Simulation summary

With r2SCAN, we obtain for BaLiSb (P4/nmm) a calculated bandgap energy of 0.6 eV.

With PBEsol, we obtain for NiSb2Zn (P-3m1) (in the unit cell of AuNiSb2) a calculated bandgap energy of 0.0 eV.

Calculations on MoTe4Ti (P-6m2) with LDA yield a calculated bandgap energy of 0.0 eV.

Calculations on Cu2NaPS2Se2 (Fmm2) with r2SCANh yield a calculated bandgap energy of 2.4 eV.

Calculations on Hf2NZn (C2/m) with BEEF-vdW yield a calculated bandgap energy of 0.0 eV.

With SCAN+rVV10, we obtain for gallium(II) sulfide (Pnnm) a calculated bandgap energy of 2.2 eV. As measured, GaS (β) has a band gap of 2.5 eV (indirect).

Calculations on CdMgSe2 (Pmc21) with HSE06 yield a calculated bandgap energy of 2.5 eV.

With HSE06, we obtain for Ga2ScSrZn2 (P-3m1) (in the unit cell of SrYZn2Ga2) a calculated bandgap energy of 0.0 eV.

With LDA (VWN), we obtain for RbCsSc2S4 (P-6m2) a calculated bandgap energy of 1.5 eV.

Calculations on C2SiTi (P3m1) (uniaxially strained by -2% along [0001]) with HSE06 yield a calculated bandgap energy of 1.8 eV.

With HSE06, we obtain for HfO10Ta2W (P4mm) (+1.8% [110]/[001] shear strain) a calculated bandgap energy of 3.0 eV.

Calculations on zinc peroxide (Pa-3) (-1.5% (001) biaxial strain) with r2SCAN yield a calculated bandgap energy of 2.8 eV. Measurements on ZnO2 (Pa-3) find a band gap of 4.6 eV (nanostructure, optical absorption).

Calculations on AuCu2Mg3 (P-3m1) with AM05 yield a calculated bandgap energy of 0.0 eV.

With TM, we obtain for GeTi2 (I4/mcm) a calculated bandgap energy of 0.0 eV.

Calculations on β′-molybdenum trioxide with PBEsol yield a calculated bandgap energy of 1.3 eV. As measured, MoO3 (Pnma) has an optical gap of 3.05 eV (approximate).

With HSE06, we obtain for GaPtSr (P63/mmc) a calculated bandgap energy of 0.0 eV.

With HSE06, we obtain for LiNa2S4Ta (P-42m) (uniaxially strained by -1% along [100]) a calculated bandgap energy of 4.2 eV.

Calculations on Al2In3N2P3 (R3m) with HSE12s yield a calculated bandgap energy of 0.0 eV.

With r2SCAN, we obtain for L12 Pd3Sn (Pm-3m) (-1.5% biaxial strain in the (111) plane) a calculated bandgap energy of 0.0 eV.

Calculations on Ba4ClI4Sb (Immm) with PBEsol0+SOC yield a calculated bandgap energy of 2.4 eV.

With rMGGAC, we obtain for HgMg3Te4 (Cmmm) (remark: doubtful: the gap is so narrow that the bands may be crossed or inverted) a calculated bandgap energy of 0.1 eV.

With DD-RSH-CAM, we obtain for Cs2Ac2SeS3 (Pm) (+1.6% uniaxial strain along [100]) a calculated bandgap energy of 4.2 eV.

With DD-RSH-CAM, we obtain for Hf2S2Se4Zr (C2/m) (-1% (001) biaxial strain) a calculated bandgap energy of 1.3 eV.

With LDA, we obtain for BN2Sc (P2/m) a calculated bandgap energy of 0.0 eV.